Cl4 In1 Li1 (space group R-3m), pressure: 4 GPa by DFT-PBE -> minimum optical phonon frequency ω_min at the Γ point (imaginary modes negative) -60.90 1/cm
NbMo (space group Cmm2) by PET-OMat-S (machine-learned potential) -> minimum optical phonon frequency ω_min at the Γ point (imaginary modes negative) 60.63 1/cm
LiMg7 (space group P-6m2), +1% biaxial strain in the (0001) plane, other dimensions held by DFT-PBEsol -> minimum optical phonon frequency ω_min at the Γ point (imaginary modes negative) 98.22 1/cm
Ag2 Cu1 Sn1 (space group Pm) by MACE-MPA-0 (machine-learned potential) -> minimum optical phonon frequency ω_min at the Γ point (imaginary modes negative) 49.13 1/cm
wurtzite zinc selenide, +3% biaxial strain parallel to (0001) by DFT-r2SCAN -> minimum optical phonon frequency ω_min at the Γ point (imaginary modes negative) 55.57 1/cm
Sc3SnC (space group Pm-3m) by DFT-PBEsol -> minimum optical phonon frequency ω_min at the Γ point (imaginary modes negative) 145.4 1/cm
α-lead dioxide (space group Pbcn), +2% biaxial strain parallel to (100) by PET-OMAD-S+D3(BJ) (machine-learned potential) -> minimum optical phonon frequency ω_min at the Γ point (imaginary modes negative) 72.30 1/cm
Ruddlesden-Popper strontium orthotitanate (space group I4/mmm) by DFT-PBEsol -> minimum optical phonon frequency ω_min at the Γ point (imaginary modes negative) 114.1 1/cm, average electronic part of the relative permittivity 5.053, n_avg (long-wavelength limit, mean over directions) 2.248, Δn (ne − no) -0.069; vs experimental value: electronic permittivity = 4.5 (powder, infrared reflectivity fit)
Cd1 N2 Si1 (space group R3m) by DFT-PBEsol -> minimum optical phonon frequency ω_min at the Γ point (imaginary modes negative) 114.9 1/cm
H6 K2 Pb1 Sn1 (space group P4/mmm) by PET-MAD-S 1.6 (machine-learned potential) -> minimum optical phonon frequency ω_min at the Γ point (imaginary modes negative) -1006 1/cm
Ga1 Se1 Te1 Tl1 (space group P-6m2) by PBE+D3(BJ) -> minimum optical phonon frequency ω_min at the Γ point (imaginary modes negative) 16.17 1/cm
ordered In0.5Al0.5N (space group P-6m2) by DFT-PBEsol -> minimum optical phonon frequency ω_min at the Γ point (imaginary modes negative) -325.8 1/cm
Ge1 N2 Zr1 (space group R-3m) by revPBE -> minimum optical phonon frequency ω_min at the Γ point (imaginary modes negative) -151.3 1/cm
zirconium diselenide (space group Fm-3m) by DFT-PBEsol -> minimum optical phonon frequency ω_min at the Γ point (imaginary modes negative) 130.5 1/cm
NbPt2 (space group Immm), on the lattice of VPt2 by MACE-MPA-0 (machine-learned potential) -> minimum optical phonon frequency ω_min at the Γ point (imaginary modes negative) 118.6 1/cm
ordered Ga0.8Al0.2Sb (space group I-4m2) by DFT (LDA) -> minimum optical phonon frequency ω_min at the Γ point (imaginary modes negative) 43.31 1/cm
Pb1 Te2 Zn1 (space group P3m1) by rVV10 -> minimum optical phonon frequency ω_min at the Γ point (imaginary modes negative) 16.27 1/cm
Ni1 Sc1 Zn1 (space group Cmcm) by PET-OMat-S (machine-learned potential) -> minimum optical phonon frequency ω_min at the Γ point (imaginary modes negative) 110.5 1/cm
AuPdIn8 (space group C222) by MACE-MPA-0 (machine-learned potential) -> minimum optical phonon frequency ω_min at the Γ point (imaginary modes negative) 35.15 1/cm
As2 Be1 Ge1 (space group R3m) by DFT (LDA) (remark: doubtful) -> minimum optical phonon frequency ω_min at the Γ point (imaginary modes negative) 74.22 1/cm
CsCr2P2 (space group I4/mmm) by DFT-PBEsol -> minimum optical phonon frequency ω_min at the Γ point (imaginary modes negative) 62.75 1/cm
ordered InSb0.75P0.25 (space group P-43m) by DFT-PBE -> minimum optical phonon frequency ω_min at the Γ point (imaginary modes negative) 40.27 1/cm
ordered CuS0.6Se0.4 (space group R3m) by MACE-MPA-0 (machine-learned potential) -> minimum optical phonon frequency ω_min at the Γ point (imaginary modes negative) 34.40 1/cm
Ge1 Ni1 Ru3 Si3 (space group Pm) by PET-OMat-S (machine-learned potential) -> minimum optical phonon frequency ω_min at the Γ point (imaginary modes negative) 117.0 1/cm